First-principles data

We ran PET-OMat-S (machine-learned potential) on tetragonal B1 La1 N1 V1 (P4/nmm) and found that its G_H is 72.20 GPa, its polycrystalline Young's modulus (Hill) is 183.7 GPa, its elastic stiffness constant C11 is 219.8 GPa, its elastic stiffness constant C12 is 151.6 GPa, its elastic stiffness constant C13 is 48.48 GPa and its elastic stiffness constant C33 is 276.0 GPa.

We ran DFT-PBE on AlB2-type ZrB2 (P6/mmm) and found that its mean atomic volume is 10.3 A^3/atom. Experiment gives it a volume of 10.18 Å³/atom (diffraction).

When hexagonal Ru2 Si1 (P-62m) is calculated with DFT-PBE, the N(E) within ~0.2 eV of E_F is 0.748 states/eV per atom.

When tetragonal N2 Si1 Ti1 (P4/nmm) is calculated with DFT-PBEsol, the ρ is 4.927 g cm⁻³, the mean nearest-neighbour (NN) spacing is 1.887 Å, the length of lattice vector a is 2.897 Å, the lattice parameter c is 8.349 Å and the ⟨d⟩ from the Si site to its 6 NNs is 1.986 Å.

When tetragonal N2 Sc1 Y1 (P4/mmm) is calculated with PET-OMAD-S (machine-learned potential) (remark: doubtful: the cell and its end members may not have kept one structure), the enthalpy of mixing ΔH_mix from the Fm-3m end members ScN and YN is 89.43 meV per atom.

We ran AIREBO (force field) on cubic diamond (carbon) (+0.8% biaxial strain in the (001) plane) and found that its mean atomic volume is 5.7 A^3/atom. In the lab, unstrained C (Fd-3m) shows a volume of 5.67 Å³/atom (293 K, diffraction).

When trigonal C1 Hf1 N1 Zr1 (P3m1) is calculated with DFT-PBEsol, the ρ is 10.17 g cm⁻³, the mean nearest-neighbour (NN) spacing is 2.285 Å, the length of lattice vector a is 3.189 Å, the lattice parameter c is 5.485 Å and the ⟨d⟩ from the Zr site to its 6 NNs is 2.305 Å.

When tetragonal Al1 N2 Sc1 (P4/nmm) is calculated with DFT-PBEsol, the G_H is 173.3 GPa, the polycrystalline Young's modulus (Hill) is 413.1 GPa, the elastic stiffness constant C11 is 453.6 GPa, the elastic stiffness constant C12 is 57.96 GPa and the elastic stiffness constant C13 is 139.9 GPa.

We ran PET-OMAD-S (machine-learned potential) on iron pyrite (ferrous disulfide) and found that its aggregate compressional wave velocity V_P is 8.027 km/s, its transverse wave speed c_T in a polycrystalline solid is 4.938 km/s and its θ_D^el is 697.4 K. Experiment gives it a longitudinal speed of sound of 8.1 km/s (pyrite, isotropic polycrystalline average), a transverse speed of sound of 5.18 km/s (pyrite, isotropic polycrystalline average) and a Debye temperature of 645 K (calorimetric, from T^3 region of heat capacity).

When rock-salt BaSe (Fm-3m) (-1.5% uniaxial strain along [110]) is calculated with DFT-PBEsol, the directionally averaged hole effective mass (harmonic mean) is 0.497 m0, the strain energy per atom is 1.263 meV per atom and the uniaxial stress (+ tensile, − compressive) is -0.714 GPa.

When L12 YAl3 (Pm-3m) is calculated with DFT-r2SCAN, the K_0 is 81 GPa.

When IrCu2Al3 (P4/mmm) is calculated with PET-OMAD-S (machine-learned potential), the G_H is 50.23 GPa, the polycrystalline Young's modulus (Hill) is 135.7 GPa, the elastic stiffness constant C11 is 170.7 GPa, the elastic stiffness constant C12 is 144.2 GPa, the elastic stiffness constant C13 is 132.8 GPa and the elastic stiffness constant C33 is 202.1 GPa.